Calculated properties

According to WC, titanium indium gallium nitride (Ti9In2GaN3) (P-3m1) has an average DOS within approximately ±0.4 eV of the Fermi level of 1.115 states/eV per atom.
At the HSE06+D3 level, Al6Se5S (P3m1) (at p = 1.5 GPa) shows a volume strain ε_V of -5.580 %.
At the mBJ level, strontium calcium titanium oxide (SrCaTiO4) (Cmcm) (keeping the SrCaGeO4 lattice) (remark: doubtful) shows a m_e* of 0.76 m_0.
At the PET-OMAD-S (machine-learned potential) level, La2Zn3Si (Fmmm) (remark: doubtful: it relaxed to a cell whose proportions differ from the given one's by over 8%; without LO-TO splitting) shows a highest phonon wavenumber at q = 0 (without LO–TO splitting) of 266 cm⁻¹.
At the SevenNet-0+D3(BJ) (machine-learned potential) level, In3Al2Sb3As2 (Cm) (at p = 2 GPa) shows a mean atomic volume of 28.6 Å³/atom.
According to HSE06, Ni5PdIn2 intermetallic (I4/mmm) has a calculated bandgap energy of 0.00 eV.
At the HSEsol level, NdPd2Sn2 intermetallic (I4/mmm) (-3% uniaxial deformation along [100]) shows a calculated bandgap energy of 0.00 eV.
At the PBEsol+DMFT level, nickel gallium selenide (NiGaSe2) (Amm2) shows a largest screened d-shell local moment in the paramagnetic phase of 0.705 μB, a largest instantaneous d-shell moment m_inst of 1.034 μB and a quasi-particle mass in units of the bare band mass of 4.552.
At the PET-OMAD-S (machine-learned potential) level, Ga4N2AsSb (Pmm2) shows a formation enthalpy of -0.05 eV/atom.
At the LDA level, cesium cadmium arsenide (Cs4CdAs2) (R-3m) shows a calculated minimum direct energy gap of 0.945 eV.
At the PBEsol level, rhombohedral AgBiSe2 (R-3m) shows a median optical transition energy of 2.119 eV.
At the PBEsol level, cobalt palladium silicide (CoPd7Si2) (I4/mmm) shows a mean atomic volume of 14.6 Å³/atom.
At the SevenNet-l3i5 (machine-learned potential) level, strontium lead sulfide (Sr4PbS5) (I4/mmm) shows a single-crystal elastic constant C44 of 19.60 GPa, a polycrystalline Poisson's ratio ν (Hill average) of 0.273, a v_L (polycrystal) of 4.441 km/s, a speed of sound (shear waves, polycrystal) of 2.481 km/s and an elastic Debye temperature θ_D of 271.6 K.
According to PBEsol, zinc molybdenum oxide (Zn2MoO4) (C2/c) (remark: doubtful) has a m_e* of 0.44 m_0.
At the r2SCAN level, zinc oxide (ZnO) (P3m1) (+1.2% uniaxial deformation along [11-20]) shows a mean atomic volume of 11.9 Å³/atom. Measurements on unstrained ZnO (P63mc) find a volume of 11.90 Å³/atom (293 K, diffraction).
According to PBEsol, ThSnSe3 (P21/m) has a lowest zone-center optical phonon frequency (negative if imaginary) of 41.81 cm⁻¹.
At the r2SCAN+D3(BJ) level, TiPt3Se6Te2 (P3m1) (on the lattice of HfPt3Se6Te2) shows a mean nearest-neighbour (NN) spacing of 2.578 angstrom and an average of the 6 shortest interatomic distances from the Ti site of 2.616 angstrom.
According to MACE-MPA-0 (machine-learned potential), CrMnAl (I4mm) (remark: without LO-TO splitting) has a highest phonon wavenumber at q = 0 (without LO–TO splitting) of 320 cm⁻¹.
At the GW (G0W0@PBEsol) level, ruthenium oxide (RuO4) (C2/c) (biaxially strained by +1% in the (001) plane) shows a calculated bandgap energy of 4.81 eV.
According to MACE-MPA-0 (machine-learned potential), In2SiO5 (Pnma) (remark: without LO-TO splitting) has a highest phonon wavenumber at q = 0 (without LO–TO splitting) of 1001 cm⁻¹.
According to MACE-MPA-0 (machine-learned potential), AuAlSiSe4 (I-4) has a formation enthalpy of -0.47 eV/atom.
According to r2SCAN, CuAl2 intermetallic (I4/mmm) has a D_calc of 4.578 g/cm³, a mean nearest-neighbour (NN) spacing of 2.610 angstrom, a lattice constant a of 2.747 angstrom, a c-axis lattice parameter of 11.30 angstrom and an average of the 8 shortest interatomic distances from the Cu site of 2.610 angstrom. Experiment gives CuAl2 (I4/mmm) a = 4.04 Å (θ' (tetragonal)). Experiment gives CuAl2 (θ, I4/mcm) a density of 4.36 g/cm³.
According to r2SCAN, Cu has an average DOS within approximately ±0.2 eV of the Fermi level of 0.282 states/eV per atom, an average v_F of 11.53 10⁵ m/s, a G_VRH of 57.29 GPa, a Young's modulus (Voigt–Reuss–Hill average) of 153.9 GPa, a single-crystal elastic constant C11 of 200.9 GPa and a single-crystal elastic constant C12 of 144.5 GPa. In experiments on it, the shear modulus is 45.5 GPa (polycrystal, 291 K, worked, oscillation method), the Young's modulus is 117 GPa (fcc), the C11 is 169 GPa (cubic, single crystal, 298 K, adiabatic) and the C12 is 121.4 GPa (cubic, single crystal, 298 K).
At the vdW-DF2 level, lanthanum silver antimonide (LaAg3Sb2) (P-3m1) (sheared by +1.12% between the [1-100] and [11-20] axes) shows a ΔE vs. the undeformed cell of 0.333 meV atom⁻¹ and a shear stress σ_s of 0.296 GPa.
At the r2SCAN level, Co3Pd2 intermetallic (P4/mmm) shows a mean atomic volume of 12.7 Å³/atom.
According to r2SCAN+D3(BJ), C12H4P2Se2 (P-1) (remark: doubtful) has a m_e* of 1.64 m_0.
According to r2SCAN, LaRuPbSi (P21/m) has a bulk modulus of 97 GPa.
According to N12, Co5Te8 (C2/m) has an average DOS within approximately ±0.4 eV of the Fermi level of 0.648 states/eV per atom, a spin polarization near the Fermi level of -5.54 % and a largest local magnetic moment (spin contribution) of 0.396 μB.
At the r2SCAN level, zinc mercury vanadium oxide (ZnHgV2O7) (C2) (C2 chemical order, 33% hetero-pairs) (remark: doubtful: two programs disagree under PBEsol) shows a m_e* of 1.64 m_0.
According to HSE06, ScCuAl4Ge2 (R-3m) (remark: doubtful: it includes the strain energy of another functional's geometry) has a formation enthalpy of -0.33 eV/atom.
At the r2SCAN level, MoSi2-type Cr2Al (+1.5% [001] uniaxial strain, lateral dimensions fixed) shows an average DOS within approximately ±0.2 eV of the Fermi level of 0.780 states/eV per atom, an average v_F of 3.049 10⁵ m/s, a ΔE vs. the undeformed cell of 2.557 meV atom⁻¹ and a stress along the uniaxial loading direction (positive for tension) of 4.377 GPa.
According to HSE06, Cs2KRbMg2Cd2Sb4 (Fmm2) (+2.4% uniaxial strain along [100]) has a maximum first-shell Rb–neighbour separation r_max of 4.411 angstrom and a strain averaged over the two transverse directions of -0.617 %.